Calculated properties

1. BiInO3 in R3c, No. 161: r²SCAN+rVV10 formation energy from the elements -1.6 eV per atom
2. Cs2Cd3Te4 in P42/mcm: HSE theoretical direct band gap 2.08 eV [observed: Cs2Cd3Te4 (Ibam): band gap 2.45 eV (single crystal, direct, undoped)]
3. Li8Ag4BiSb3 in P-43m, No. 215: r²SCAN+rVV10 formation energy from the elements -0.5 eV per atom
4. ordered Ga0.75Al0.25Te0.25Se0.75 in Cm, No. 8: r²SCAN+D4 V/N 26 Å^3/atom
5. MgAl2SiP4 in Pc, No. 7: r²SCAN density 2.30 g cm⁻³, decomposition energy ΔEd (compound minus competing phases) 24 meV/atom, cohesion energy 4.00 eV per atom
6. La14Ti12O45 in P-3: r²SCANh V/N 12 Å^3/atom
7. Cs2KSc(BO3)2 in P21, No. 4, (201) slab: r²SCAN surface energy σ 0.4 J/m^2
8. KInSb3P in P21/m, No. 11: r²SCAN r2SCAN Boltzmann-transport lattice thermal conductivity κl along the best-conducting direction at room temperature 4.30 W m⁻¹ K⁻¹
9. CuHgZnInTe4 in I-4, No. 82, temperature: 300: derived from AMSET without the carriers' screening of phonons (r²SCAN's bands fitted to HSE06's, with spin-orbit coupling), and from the phonons' Boltzmann equation (r²SCAN) ZT_max (p-type, T = 900 K, κph scaled from 300 K) 1.32
10. BN in P63mc, No. 186, temperature: 300, grain: 20: HSE c-axis κl at room temperature obtained by solving the BTE at the HSE06 level 147.25 W m⁻¹ K⁻¹ [observed: BN (hexagonal, P63/mmc): thermal conductivity 1.7 W/(m K) (polycrystal, along c, 298 K, pyrolytic BN, textured)]
11. Hg3AlSn2F9 in C2/m, No. 12: B3LYP formation energy from the elements -2.3 eV per atom
12. BaGa(BO3)F2 in P63/m, No. 176: r²SCAN formation energy from the elements -3.1 eV per atom
13. W2Ir3B5 in Amm2: r²SCAN+rVV10 V/N 11 Å^3/atom
14. Ag in C2/m, No. 12: r²SCAN density 10.26 g cm⁻³, decomposition energy ΔEd (compound minus competing phases) 27 meV/atom, cohesion energy 2.84 eV per atom, density of states at the Fermi level 0.26 per eV per atom [observed: Ag (Fm-3m): density 10.49 g/cm³ (at STP), cohesive energy 68.3 kcal/mol]
15. MnCoP8 in C2/c: GGA-PBEsol shear modulus 113 GPa, Young's modulus 272 GPa
16. Nb6PbTe in P4/nmm, No. 129, (001) slab: r²SCAN+rVV10 surface energy σ 0.3 J/m^2
17. CdI2-type SiS2 in P-3m1, No. 164: r²SCAN+rVV10 magnetization M 0.0 μ_B/atom
18. Mg4MnO5 in I4/m, No. 87: r²SCAN+U largest atomic magnetic moment 4.17 Bohr magnetons, magnetisation μ0M 0.00 T, energy by which FM order is favored over the best competing order -24 meV per magnetic atom
19. RbB2AsO6 in R-3, No. 148: HSE theoretical direct band gap 5.90 eV, theoretical band gap including spin-orbit coupling 5.54 eV
20. Hf2B2N in P63/mmc: r²SCAN density 12.30 g cm⁻³, decomposition energy ΔEd (compound minus competing phases) 59 meV/atom, cohesion energy 7.33 eV per atom, density of states at the Fermi level 0.32 per eV per atom
21. Fe2N in P-3m1, No. 164: r²SCAN density 6.81 g cm⁻³, decomposition energy ΔEd (compound minus competing phases) 41 meV/atom, density of states at the Fermi level 0.32 per eV per atom [observed: Fe2N (phase not stated): density 7.08 g/cm³ (X-ray density)]
22. lanthanum orthoferrite (LaFeO3): r²SCAN+U formation energy from the elements -2.8 eV per atom [observed: formation enthalpy -1374 kJ/mol, or -2.848 eV/atom (298 K)]
23. ZrSe3 in P21/m, No. 11: HSE06 with spin-orbit coupling where it matters, at 300 K electron density-of-states effective mass (HSE06) 1.12 m₀
24. KNa8V3O3S9 in Cc: HSE density 2.23 g cm⁻³, decomposition energy ΔEd (compound minus competing phases) 6 meV/atom
25. NiB4O7 in P6522: r²SCAN+U magnetization M 0.0 μ_B/atom
26. CdMnIn4O8 in F-43m, No. 216: r²SCANh magnetization M 0.0 μ_B/atom
27. ordered Cd0.5Zn0.5SiAsP in P1, No. 1, carriers: holes: a thermal average over PBEsol's bands (fitted to HSE06's, with spin-orbit coupling) m*h,cond (HSE06 bands) 0.423 m₀
28. Nb2Zn5Al in P4/mmm, No. 123: r²SCAN formation energy from the elements -0.3 eV per atom
29. CuNiF6 in P-1, No. 2: r²SCAN+U formation energy from the elements -1.7 eV per atom
30. HgCd3Sb3As2P3 in P21, temperature: 600, bands: hse06, carriers: electrons, doping: 19: AMSET without the carriers' screening of phonons (r²SCAN's bands fitted to HSE06's, with spin-orbit coupling) polar optical phonon scattering rate of electrons in the pure crystal at 600 K 67.0 per ps, AMSET-predicted Seebeck coefficient α at 600 K for 10¹⁹ cm⁻³ electron doping -382 μV K⁻¹
31. GaSiTe in R-3m: r²SCAN+rVV10 density 4.69 g cm⁻³, decomposition energy ΔEd (compound minus competing phases) 25 meV/atom, cohesion energy 3.70 eV per atom
32. BeAl2SiN4 in I-4, No. 82: r²SCAN+rVV10 magnetization M 0.0 μ_B/atom